Calculated properties

* HgCd4Te5 (space group I-4): r²SCAN+rVV10 computed band gap 0.83 eV; vs experimental value: HgCd4Te5 (alloy, F-43m): band gap = 1.05 eV (300 K, optical transmission)
* PbSn3O8 (space group P3221): HSE06 computed band gap 2.62 eV